Li₂CuP (Fm3̄m); PET-MAD-S 1.6 (machine-learned potential) (remark: doubtful: the cell is unstable against strain in DFT); C11: 27.08 GPa; C12: 71.76 GPa; C44: 78.02 GPa
ZrTi₃O₈ (P4̄m2), uniaxial ε_[001] = +3%, ε⊥ = 0; rigid-ion Morse (force field); strain energy: 7.851 meV per atom; σ_uniaxial (tensile > 0): 6.677 GPa
cubic scandium mononitride, +1.2% isotropic strain within the (001) plane; PW91; volume: 11.7 A^3/atom [measured: unstrained ScN (Fm-3m): volume = 11.46 Å³/atom (diffraction)]
ZrHf₃O₈ (Cmmm); MACE-MPA-0 (machine-learned potential); shear modulus (VRH average): 98.80 GPa; Young's modulus (Voigt–Reuss–Hill average): 255.6 GPa; isotropic Poisson ratio (VRH): 0.293; longitudinal wave speed cL in a polycrystal: 6.456 km s⁻¹; polycrystalline transverse sound velocity: 3.492 km s⁻¹; Debye characteristic temperature from elastic data: 494.8 K
Zr3VO8 (Pm-3m), at 4 GPa; HSE; largest single-site spin moment (m_max): 1.001 μ_B
PdPt₅Ge₃ (Amm2); GGA-PBEsol; volume: 15.1 A^3/atom
BaCaNb₂O₆ (P4/mmm); SevenNet-l3i5 (machine-learned potential); formation energy: -2.71 eV/atom
lead metastannate (Cmcm); PBE+D3(BJ); volumetric mass density: 8.740 g/cm^3; average nearest-neighbor distance: 2.178 Å; lattice parameter a: 3.227 Å; unit-cell parameter b: 11.10 Å; c-axis lattice parameter: 7.937 Å; average distance from the Sn site to its 6 nearest neighbors: 2.117 Å [measured: PbSnO3 (phase not stated): density = 8.1 g/cm³]
Bi₄Se₃Te₃ (P2/m); r²SCAN+D3(BJ); CBM effective mass: 0.12 m_0
stishovite (SiO2) (P42/mnm); r²SCAN; formation energy: -2.88 eV/atom [measured: formation enthalpy = -874.4 kJ/mol (stishovite, 298 K)]
Mn2AuPd (Pmmm); GGA-PBEsol (remark: doubtful: it includes the strain energy of another functional's geometry); formation energy: -0.25 eV/atom
Pb₃ZrHf₂O₉ (Cm); r²SCAN (remark: doubtful); CBM effective mass: 0.36 m_0